Within PBE, CoNiCu2 (Pmm2, orthorhombic) (uniaxial strain ε = +2% along [100]) is found to have a first-shell Cu bond distance (max.) of 2.646 angstrom. In experiments on CaAl2Ge2 (P-3m1), the volume is 21.68 Å³/atom (293 K, diffraction). Within PET-OMat-S (machine-learned potential), CaAl2Ge2 (P-3m1) is found to have a mean atomic volume of 22 Å^3/atom. ordered AlAs0.5P0.5 (R3m, rhombohedral) was studied in PET-OMat-S (machine-learned potential), where its formation energy equals -0.5 eV atom⁻¹. Within PBEsol, B2NP (R3m) is found to have a formation energy of -0.4 eV atom⁻¹. CsTlAs2F12 (P-1) (-3.6% biaxial strain in the (001) plane) was studied in PET-MAD-S 1.6 (machine-learned potential), where its mean atomic volume equals 16 Å^3/atom. LaB5C (P4mm) was studied in SCAN, where its N(E_F) equals 0.195 states/eV per atom. Ti3C2Ge MAX phase (under 1.5 GPa) was studied in r2SCAN, where its volumetric change equals -0.778 %. Cs3CoBr5 (I4/mcm, tetragonal) was studied in LDA, where its calculated band gap E_g equals 0.6 eV. ordered Sn0.5Ge0.25Si0.25 (Pmm2, orthorhombic) was studied in revPBE+D3(BJ), where its density of states within about 0.2 eV of the Fermi energy equals 0.050 states/eV per atom. SrHfNi4Si4 (C2/m) (-3% biaxial strain in the (010) plane) was studied in MACE-MPA-0 (machine-learned potential), where its mean atomic volume equals 14 Å^3/atom. Within PBE, PdNiGe2 (Pmc2_1, orthorhombic) (at the lattice parameters of PdNiSi2) is found to have a density of states within about 0.2 eV of the Fermi energy of 0.256 states/eV per atom. Within PBE, VTaSi4 (Amm2) (on the lattice of TiTaSi4) is found to have a density of states within about 0.2 eV of the Fermi energy of 0.567 states/eV per atom. Experimentally, WB2 (P63/mmc) has a volume of 8.91 Å³/atom (diffraction). hP12-WB2 (P63/mmc) was studied in PET-MAD-S 1.6 (machine-learned potential), where its mean atomic volume equals 9 Å^3/atom. Within PBE+D3(BJ), TaMo3Se8 (Imm2, orthorhombic) ((010) plane strained biaxially by +1%, remaining dimensions unchanged) (remark: doubtful) is found to have a density of states within about 0.4 eV of the Fermi energy of 0.265 states/eV per atom. ordered W0.5Mo0.5Se1.5Te0.5 (P3m1, trigonal) (biaxially strained by +2% in the (0001) plane) was studied in PBE+D3(BJ), where its perpendicular strain ε_⊥ along the (0001) normal equals -0.824 %. In experiments on SnSe2 (P-3m1), the volume is 25.74 Å³/atom (diffraction). Within PBE+D3(BJ), 4H-tin diselenide is found to have a mean atomic volume of 26 Å^3/atom.